Simulation summary

PBEsol gives the (010) surface plane of orthorhombic MoP$_{2}$ (space group Cmc2$_{1}$) (t$_{film}$ = 22.5 Å) a density of states within about 0.2 eV of the Fermi level of 0.222 states/eV per atom.

PBEsol predicts that a neutral P-on-B antisite defect (site 1 of 4) in rhombohedral B$_{6}$N$_{5}$P (space group R3) (48-atom supercell, referenced to the pure elements) has a formation energy of 6.51 eV.

PBEsol predicts that the (11-20) surface plane of hexagonal GaP (t$_{film}$ = 7.6 Å) has an electron affinity of 3.76 eV. In the lab, GaP (F-43m) shows an electron affinity of 3.8 eV.

HSE06 gives tetragonal HfO$_{6}$Pb$_{2}$Ti (space group P4mm) (remark: doubtful: the step to a band edge, which was taken from another method's bands, may not hold here) a computed band gap of 3.77 eV.